Crystal  Symmetry  System  Functional  Result  experiment
copper mercury aluminum sulfide CuHg₂AlS₄  I-4  -  an optimally tuned hybrid (PBE-based, with a spin-orbit correction)  calculated smallest vertical gap minus fundamental gap at the optimally tuned hybrid level 0.00 eV  -
barium hexatitanate  P-1  -  HSE06  calculated minimum direct band gap 4.42 eV; calculated electronic band gap Eg with SOC included 4.38 eV; density ρ 4.58 g/cm^3; energy above the convex hull of competing phases 10 meV per atom  -
hexagonal ZIS  P6₃mc  -  r2SCAN+rVV10  volume 22.7 A^3/atom  volume 22.63 Å³/atom (diffraction)
sodium yttrium iridium oxide NaYIrO₄  Pnma  -  r2SCAN  maximum magnetic moment on an individual atom 0.50 Bohr magnetons; magnetization 0.00 T; energy change from FM to the most stable non-FM ordering -6 meV per magnetic atom  -
ReSbO6  P4/mmm  -  r2SCAN  volume 13.7 A^3/atom  -
gadolinium silver bromide GdAg₃Br₆  C2  (10-1) surface plane  r2SCAN+rVV10  energy of adsorption of CO using the density functional chosen for this attempt -0.664 eV; bond length of adsorbed CO 1.126 Å  -
MgP2  P21/c  -  GW (G0W0@r2SCAN)  calculated energy gap 1.83 eV  -
tetraphosphorus decaoxide  I-43m  spin-restricted  r2SCAN  volume 17.3 A^3/atom  P4O10 (Pnma): volume 11.50 Å³/atom (233 K, diffraction)